β-MoMgO4 by G0W0@r²SCAN (with r²SCAN's spin-orbit coupling added) => computed least direct gap by G0W0 with spin-orbit coupling 6.80 eV, computed excess of the least direct gap over the band gap by G0W0 with spin-orbit coupling 0.05 eV
rhombohedral Sr2SbCl (R-3m) by DFT-r2SCAN => shear modulus 13 GPa, Young's modulus 34 GPa
Bi2TiO5 (Cmc21) by r²SCAN+rVV10 => static dielectric constant 34.1
CdSb2 (P-3m1) by r²SCAN+D4 => magnetic moment 0.00 μB/atom
tetragonal AlYCaO4 (I4mm) by r²SCAN with the gap of HSE06, with independent particles => highest principal long-wave refractive index 1.91, energy of the single oscillator that stands for its dispersion 11.1 eV
orthorhombic Sr3GeO (Pnma) by DFT-HSE06 => volume 25.8 Å³/atom [experiment: volume = 25.73 Å³/atom (diffraction)]
juangodoyite Na2CuC2O6 (P2_1/c) by r²SCAN+U => bulk modulus 53 GPa
rhombohedral Fe12As5 (R32) by r²SCAN+rVV10 => bulk modulus 123 GPa
orthorhombic ZnSc2N (Cmcm) by DFT-r2SCAN => shear modulus 58 GPa, Young's modulus 148 GPa
monoclinic Sb5Se5S2 (C2/m) by r²SCAN+rVV10 => volume 27.0 Å³/atom
Al2MgO4 spinel (Fd-3m) by DFT-r2SCAN => electron-phonon coupling λ with 0.05 electrons per atom in r2SCAN 0.322, logarithmic mean energy of the phonons that couple with 0.05 electrons per atom in r2SCAN 45.4 meV, superconducting temperature by anisotropic theory with 0.05 electrons per atom in r2SCAN 0.4 K, superconducting temperature with 0.05 electrons per atom in r2SCAN 0.4 K
Bi4Ta2O11 (P-1), gap: HSE06, wavelength: 589, thickness: 500 by DFT-r2SCAN => computed Kane energy of the transition across the least direct gap 0.00 eV